DFT results

PET-OMAD-S+D3(BJ) (machine-learned potential) run on PtSe2 (platinum diselenide), atomically thin sheet, +4% uniaxial strain in its plane, at right angles to a shortest lattice vector, other dimensions held finished: energy relative to the unstrained cell = 10.86 meV/atom, uniaxial stress, positive in tension = 2.260 N/m
PBE+U run on Pb2MnSn2O8 [P21/m] finished: lattice constant a = 7.409 Å, lattice constant b = 6.374 Å, lattice constant c = 9.060 Å, β of the conventional cell = 108.5 °
DFT-LDA run on TiWN2 [P-6m2] (remark: doubtful: it includes the strain energy of another functional's geometry) finished: formation energy = -1.47 eV per atom
DFT (PBEsol) run on Al4PAs2Sb [Pmm2], +2.4% uniaxial strain along [100] finished: lowest optical phonon at the zone centre (negative if imaginary) = 66.95 cm⁻¹
PBE0@PBE run on InGaN2 [P3m1], at 6 GPa finished: calculated band gap = 2.17 eV [experiment: In0.5Ga0.5N (alloy, wurtzite, P63mc): band gap 1.75 eV (film, 295 K, optical absorption)]
PBE+U run on CdCoGaO4 [Pnma] finished: largest spin moment on one atom = 0.000 μB
DFT (PBEsol) run on SnGe9 [R3m], -2.4% uniaxial strain along [1-100] finished: volume = 23.7 Å³ per atom
DFT (PBEsol) run on Cs2CuAsI6 [Fm-3m] finished: volume = 37.2 Å³ per atom
DFT (PBE) run on HfZrTi2O8 [Pm], -1% biaxial strain in the (001) plane finished: longest distance from O to its first shell of neighbours = 2.147 Å, strain normal to the (001) plane = 1.207 %
DFT (PBEsol) run on Sb2RuFeO6 [Pmm2] (remark: doubtful) finished: lattice constant a = 3.675 Å, lattice constant b = 7.456 Å, lattice constant c = 4.650 Å, density = 6.469 g/cm³, mean distance to the nearest neighbour = 1.952 Å
DFT (PBEsol) run on InBN2 [P3m1] finished: hole mass (harmonic mean over directions) = 0.388 m_e
SevenNet-0 (machine-learned potential) run on CuAlO2 [I-42d] finished: formation energy = -1.89 eV per atom